DFT results

AgBiZn (C2/m), -1.2% biaxial strain in the (010) plane by HSE06 => calculated energy band gap 0.00 eV
indium antimonide (P63/mmc) by SCAN+rVV10 => electronic density of states near the Fermi level (within about 0.2 eV) 0.480 states/eV per atom, mean magnitude of the group velocity on the Fermi surface 8.536 10⁵ m/s
Bi2PS (R-3m), on the lattice of Bi2AsS by PBEsol (remark: doubtful) => electronic density of states near the Fermi level (within about 0.2 eV) 0.471 states/eV per atom
Ba5V5O14 (P-3m1) by r2SCAN => calculated energy band gap 0.00 eV
O4V2Zn (I41/amd), +1% biaxial strain in the (100) plane by PBEsol => total magnetic moment per atom 0.00 μB per atom
La2NiO6V (R-3), +1% biaxial strain in the (0001) plane by r2SCAN (remark: not the ground state) => lattice constant a 5.626 Å, c-axis lattice parameter 13.05 Å, density 6.730 g/cm^3, ⟨dNN⟩ 2.046 Å, shortest La–X distance (X in the first shell) 2.422 Å, maximum first-shell La–neighbour separation r_max 2.422 Å
YCo2As2 (I4/mmm) by PBEsol => mean atomic volume 15.3 A^3/atom
Re2Se5Te3V2 (P3m1) by r2SCAN+D3(BJ) (remark: doubtful) => largest local spin magnetic moment μ_spin 1.258 μ_B
AgAlNi2Te4 (I-42m) by PBEsol => lowest q = 0 optical phonon frequency ν_opt (minus sign if imaginary) 46.40 cm⁻¹
IrGe (F-43m) by LDA => formation energy 0.28 eV atom⁻¹ [experiment: IrGe (Pnma): formation enthalpy -66.2 kJ/mol (by direct synthesis calorimetry)]
AgPbSr (P-62m) by PET-MAD-S 1.6 (machine-learned potential) (remark: doubtful: it relaxed to a cell whose proportions differ from the given one's by over 8%) => B0 36 GPa
Co3Pt5 (P4/mmm) by PBEsol => elastic tensor component C11 480.4 GPa, elastic tensor component C12 123.0 GPa, elastic tensor component C13 197.6 GPa, elastic tensor component C33 359.1 GPa, elastic tensor component C44 133.0 GPa, νH 0.303
Sr2Ti2SnO8 (C2/m), on the lattice of Ca2Ti2SnO8 by HSE06 => ⟨dNN⟩ 1.992 Å, average nearest-neighbor distance at the 6-coordinate Sr site 2.417 Å
copper zinc germanium selenide (Pmn21), +1.6% biaxial strain in the (100) plane, other dimensions held by PBEsol => strain energy Es 5.137 meV/atom, average in-plane stress (tensile positive) 2.421 GPa
tetragonal CHN by PET-OMAD-S+D3(BJ) (machine-learned potential) => lowest q = 0 optical phonon frequency ν_opt (minus sign if imaginary) 215.0 cm⁻¹
MnNb6Tl (Pm-3) by HSE06 => formation energy 0.31 eV atom⁻¹
Zr4GeC2Se (P-6m2) by MACE-MPA-0 (machine-learned potential) => elastic tensor component C44 95.81 GPa, νH 0.263, vL (polycrystal) 6.207 km s⁻¹, transverse elastic wave velocity in the polycrystal 3.520 km s⁻¹, θD from the mean sound velocity 456.9 K
LiO2Sb (P21/m) by TM => reciprocal of the direction-averaged inverse hole effective mass 1.047 m_e
FeIrSi2Y (I-4m2), +1% biaxial strain in the (001) plane by HSE06 => electronic density of states near the Fermi level (within about 0.2 eV) 0.281 states/eV per atom, strain energy Es 3.458 meV/atom, average in-plane stress (tensile positive) 3.519 GPa
Au2K2Te4Zr (C222), C222 order with 100% unlike pairs by r2SCAN => mean atomic volume 33.0 A^3/atom
Cd2HgMgS4 (I-42m) by LDA (remark: doubtful: it includes the strain energy of another functional's geometry) => formation energy -0.78 eV atom⁻¹
Co5NbV4 (P4/mmm) by PET-OMat-S (machine-learned potential) (remark: without LO-TO splitting) => maximum zone-center phonon frequency (no LO-TO splitting) 276 cm⁻¹
Au3CoIn3Sn (Pmm2), spins ferromagnetic by LDA (remark: doubtful: it includes the strain energy of another functional's geometry) => formation energy -0.07 eV atom⁻¹
CaSc2Te4 (I422) by B1WC => calculated energy band gap 1.56 eV
FePSe4 (C2/m) by LDA => electronic density of states near the Fermi level (within about 0.2 eV) 0.529 states/eV per atom, spin polarization near the Fermi level -86.59 %, largest local spin magnetic moment μ_spin 0.999 μ_B
Cu3Hf2Ti2 (P3m1) by HSE06 => calculated energy band gap 0.00 eV
alpha-PbO (P4/nmm), +6.75% shear strain between [100] and [001] by optB86b-vdW (remark: doubtful) => reciprocal of the direction-averaged inverse hole effective mass 2.673 m_e
AgCu7 (P-6m2), at 9 GPa by PET-OMat-S (machine-learned potential) => mean atomic volume 12.9 A^3/atom
NbPd2 (Immm), +1.2% biaxial strain in the (001) plane by PET-OMat-S (machine-learned potential) => strain energy Es 4.622 meV/atom, average in-plane stress (tensile positive) 3.798 GPa
RbV2S2O (P4/mmm) by HSE06 => electronic density of states near the Fermi level (within about 0.4 eV) 0.148 states/eV per atom, largest local spin magnetic moment μ_spin 1.840 μ_B
nickeline (nickel arsenide) (P63/mmc), +2.25% biaxial strain in the (0001) plane by PBEsol (remark: without LO-TO splitting) => maximum zone-center phonon frequency (no LO-TO splitting) 318 cm⁻¹
O4VW (I41md), +1.5% uniaxial strain along [100] by PBEsol => calculated energy band gap 0.00 eV